DFT results

ilmenite MgSnO3, (0001) surface plane, t_film = 18.8 Å; HSE06@PBE; calculated bandgap: 4.54 eV [experiment: MgSnO3 (phase not stated): optical gap = 3.38 eV (film, direct allowed, spray-deposited from 1:1 Mg:Sn solution, annealed at 500 C, Tauc plot)]
C15 HfZn2 in No. 227, neutral zinc vacancy, zinc-rich, 24 atoms/cell; r2SCAN (remark: doubtful: it includes the strain energy of another functional's geometry); defect formation enthalpy ΔH_f: 2.01 eV
Mo2S3Se in Pm, neutral S vacancy (site 1 of 3), 36-atom cell, from the pure elements; PET-OMAD-S+D3(BJ) (machine-learned potential); defect formation enthalpy ΔH_f: 3.46 eV
Ba2AlNbO6 in P4/mmm; PBE; average volume per atom: 13.1 A^3/atom
NiSi in No. 59, (001) surface plane, t_film = 18.7 Å; r2SCAN; work function: 4.63 eV [experiment: NiSi (Pnma): work function = 4.84 eV]
Ga3AsN2 in Cmc21; LDA (remark: doubtful: it includes the strain energy of another functional's geometry); mixing enthalpy with respect to P63mc GaN and P63mc GaAs: 163.7 meV per atom
Mn2NbVO7 in Cm; MACE-MPA-0 (machine-learned potential); bulk elastic modulus: 97 GPa
ordered Ga0.8Al0.2P in No. 119; LDA (remark: doubtful: it includes the strain energy of another functional's geometry); heat of formation: -0.44 eV/atom
RuCo2Ni2 in No. 166; PBE; unit-cell edge length a: 2.558 Å; lattice constant c: 30.87 Å
HfZrTiN3 in No. 42; RPBE; density of states N(E) averaged over approximately E_F ± 0.4 eV: 0.369 states/eV per atom
ScGaN2 in P4/mmm; r²SCAN+rVV10 (remark: doubtful: it includes the strain energy of another functional's geometry); mixing enthalpy with respect to Fm-3m ScN and Fm-3m GaN: 100.2 meV per atom
iridarsenite (IrAs2); PBEsol; heat of formation: -0.49 eV/atom
Hg2Zn3S2Se3 in Cm, Ga substituting for Hg (next to 3 S and 1 Se), 1 in 6; SCAN (remark: doubtful: it includes the strain energy of another functional's geometry); energy of substitution: -0.42 eV
ordered CdSe0.5Te0.5 in No. 129, (100) surface plane, t_film = 6.3 Å; PBEsol; work function: 4.88 eV
Bi2ScTiO6 in No. 146; optB86b-vdW; density of states N(E) averaged over approximately E_F ± 0.4 eV: 0.276 states/eV per atom
Ga8PN5As2 in No. 44; MACE-MPA-0 (machine-learned potential); heat of formation: -0.16 eV/atom
BiFeO2S in P4mm, neutral F interstitial, 30-atom cell, from the pure elements; PBE; defect formation enthalpy ΔH_f: -1.00 eV
FeCl2 in R-3m; SCAN; density of states N(E) averaged over approximately E_F ± 0.2 eV: 0.667 states/eV per atom; average v_F: 1.745 10⁵ m/s; spin polarization near the Fermi level: -100 %; highest spin moment of any atom: 3.525 Bohr magnetons [experiment: ordered moment = 4.4 μB (hexagonal, for Fe, neutron diffraction)]
ZrGeSi in No. 43; PBE; calculated bandgap: 0.00 eV
RuAsP in No. 31, neutral arsenic-on-ruthenium antisite defect, supercell of 24 atoms; PBE; calculated energy separation between the highest filled and lowest empty states: 0.000 eV
Al2O3 in R3m, Zn substituting for Al (6-fold site), 1 in 14; r²SCAN+rVV10 (remark: doubtful: it includes the strain energy of another functional's geometry); energy of substitution: 5.70 eV
CuInGe2O6 in R3; r2SCAN; average volume per atom: 10.8 A^3/atom
MgGeO3 in No. 12; PBEsol; heat of formation: -2.11 eV/atom [experiment: MgGeO3 (phase not stated): formation enthalpy = -1208.3 kJ/mol (298 K)]
face-centered cubic Pt, substitutional palladium, 1 in every 27 substituted; PBE; unit-cell edge length a: 3.963 Å; doped-site bond distance d_avg, averaged over the 12 nearest neighbours: 2.798 Å; ΔV_atom/V_atom: -0.098 %
SnSSe in No. 11, ultrathin sheet, 1 ML; PBE+D3(BJ); calculated bandgap: 0.95 eV [experiment: SnSSe (alloy, P-3m1): band gap = 1.59 eV (nanostructure, diffuse reflectance)]
ordered AlP0.4As0.6 in No. 119, (100) surface plane, t_film = 5.9 Å; HSE06; ionization energy: 5.88 eV
ZrN in No. 194, (10-10) surface plane, t_film = 11.1 Å; revPBE; work function: 3.31 eV [experiment: ZrN (Fm-3m): work function = 3.9 eV]
ordered Ge0.4Si0.6C in No. 160, neutral silicon vacancy (site 1 of 3), supercell of 40 atoms; r2SCAN (remark: doubtful); total spin magnetic moment of the cell: 0.374 Bohr magnetons; highest spin moment of any atom: 0.222 Bohr magnetons
ordered Sc0.5In0.5N in No. 10; PET-MAD-S 1.6 (machine-learned potential); heat of formation: -1.07 eV/atom
TiMoP2 in No. 44; SevenNet-l3i5 (machine-learned potential); heat of formation: -0.97 eV/atom
zinc-blende CdS; PBEsol; unit-cell edge length a: 5.832 Å [experiment: a = 5.818 Å]
B2 CoAl, (110) surface plane, t_film = 6.0 Å; PBE; surface energy: 2.18 J m⁻²